We ran GW (G0W0 from r2SCAN) on Sc4Al2O9 in P21/c and found that its computed energy band gap is 7.2 eV.

We ran r2SCAN meta-GGA on Ca2Nb2O7 in P21 and found that its computed energy band gap is 3.6 eV. Measurements on Ca2Nb2O7 (phase not stated) find a band gap of 4.3 eV (powder).

We ran G0W0 with spin-orbit coupling on Ba1 O6 V2 in C222 and found that its computed energy band gap is 5.1 eV.

When orthorhombic Ca2Si is calculated with r2SCAN meta-GGA, the computed energy band gap is 0.5 eV. Experimentally, it has a band gap of 0.9 eV (298 K, from conductivity slope or optical absorption edge, not stated which).

When Mn4 Ni15 Zr1 in P4/mmm is calculated with r2SCAN meta-GGA, the computed energy band gap is 0.0 eV.

We ran HSE06 hybrid DFT on In4 O7 Sn1 in Pmn21 and found that its computed energy band gap is 2.2 eV.

When YCrWO6 in Pna21 is calculated with HSE06 hybrid DFT, the computed energy band gap is 3.5 eV.

We ran HSE06 hybrid DFT on La3Cu3Bi4 in I-43d and found that its computed energy band gap is 0.5 eV.

When BaNi2Cu3 in Cmcm is calculated with r2SCAN meta-GGA, the computed energy band gap is 0.0 eV.

We ran HSE06 hybrid DFT on AgBr2Cl in P21/m and found that its computed energy band gap is 1.9 eV.

When antiperovskite Ca3BiN in Pm-3m is calculated with HSE06 hybrid DFT, the computed energy band gap is 1.1 eV.

When As2 Be1 Ca1 in Fmm2 is calculated with r2SCAN meta-GGA, the computed energy band gap is 0.0 eV.

We ran r2SCAN meta-GGA on Nb1 O1 in Pm-3m and found that its computed energy band gap is 0.0 eV. In the lab, it shows a band gap of 0 eV (a metal, no gap).

We ran r2SCAN meta-GGA on Ba2 O5 Sc2 in Pbam and found that its computed energy band gap is 3.1 eV.

When Al1 In2 P3 in Imm2 is calculated with HSE06 hybrid DFT, the computed energy band gap is 2.1 eV.

We ran r2SCAN+rVV10 on Ag3 Bi1 Te3 in R-3 and found that its computed energy band gap is 1.0 eV.

When K2NiF4-type Ba2ZrO4 is calculated with TASK, the computed energy band gap is 4.2 eV.

We ran HSE06 hybrid DFT on O4 Sn2 Ti1 in P42/mbc and found that its computed energy band gap is 1.9 eV. In experiments on O4 Sn2 Ti1 (P42/mbc), the band gap is 1.5 eV (powder, surface photovoltage spectroscopy).

We ran GW (G0W0 from r2SCAN) on C1 Li2 N2 in I4/mmm (start: r²SCAN) and found that its computed energy band gap is 6.4 eV.

We ran r2SCAN+rVV10 on Hf15 O32 Si1 in P-4m2 and found that its computed energy band gap is 4.8 eV.

When MnC6O2N6H8 in C2/m is calculated with HSE06 hybrid DFT, the computed energy band gap is 5.1 eV.

When Mg2TeO5 in C2/c is calculated with HSE06 hybrid DFT, the computed energy band gap is 4.4 eV.

We ran r2SCAN meta-GGA on Cd2 Cu1 In1 S4 in I-42m and found that its computed energy band gap is 0.6 eV.

When NiH6C4O6 in P21/c is calculated with HSE06 hybrid DFT, the computed energy band gap is 5.8 eV.